Computed values

With PBE+D3, we obtain for Mg2CdHg3Te6 (C2) a mean atomic volume of 34 Å³/atom.

Calculations on titanium(IV) oxide (P6₂22) with DFT-r2SCAN yield a mean atomic volume of 20 Å³/atom. Experimentally, TiO2 (P42/mnm) has a volume of 10.41 Å³/atom (diffraction).

Calculations on CdHgBe2S4 (P3m1) with PET-OMat-S+D3(BJ) (machine-learned potential) yield a mean atomic volume of 19 Å³/atom.

With r2SCAN+D3(BJ), we obtain for CuAu-ordered AlGaAs₂ a mean atomic volume of 23 Å³/atom.

Calculations on CuPt-ordered InGaSb2 (R3m) with DFT-PBEsol yield a mean atomic volume of 32 Å³/atom.

With DFT-PBEsol, we obtain for Mn₂CoNi (P4/mmm) a mean atomic volume of 12 Å³/atom.

Calculations on Pb₄SeSTe₂ (P4/mmm) with PET-MAD-S 1.6 (machine-learned potential) yield a mean atomic volume of 32 Å³/atom.

With MACE-MPA-0 (machine-learned potential), we obtain for Sr₂LaRuO₆ (R3̄) a mean atomic volume of 15 Å³/atom.

With DFT-r2SCAN, we obtain for Si3Ge5 (P-43m) a mean atomic volume of 22 Å³/atom.

With DFT-PBEsol, we obtain for Hf₂N₂O (C2/c) a mean atomic volume of 12 Å³/atom.

Calculations on δ-Pd2Al3 (P-3m1) with DFT-PBE yield a mean atomic volume of 16 Å³/atom.

Calculations on TiPdGe (P-62m) with DFT-PBEsol yield a mean atomic volume of 15 Å³/atom. In the lab, it shows a volume of 15.52 Å³/atom (293 K, diffraction).